formula & symmetry & case & functional & mean atomic volume [Å³/atom] & experiment \\
\hline
tetragonal Pd3CuZn2 & P4/mmm, no. 123 & - & HSE06 & 13.9 & - \\
MgSeF & C2/m & - & HSE06 & 19.5 & - \\
cubic W3Rh & Fm-3m, no. 225 & - & HSE06 & 15.4 & - \\
Cu2MgGeSSe3 & Cm & at 2 GPa & r2SCAN & 21.1 & - \\
orthorhombic Sc2CoPt3Ag2 & Fmmm, no. 69 & - & r2SCAN+rVV10 & 15.8 & - \\
tetragonal SrMn2As2 & I4/mmm, no. 139 & at 0.5 GPa & HSE06 & 22.5 & - \\
half-Heusler ScAuSn & - & -1% uniaxial strain along [001] & PBEsol & 21.9 & unstrained ScAuSn (F-43m): volume 22.04 Å³/atom (diffraction) \\
tetragonal HfSnSi2O8 & I-4m2, no. 119 & - & PET-OMat-S (machine-learned potential) & 11.0 & - \\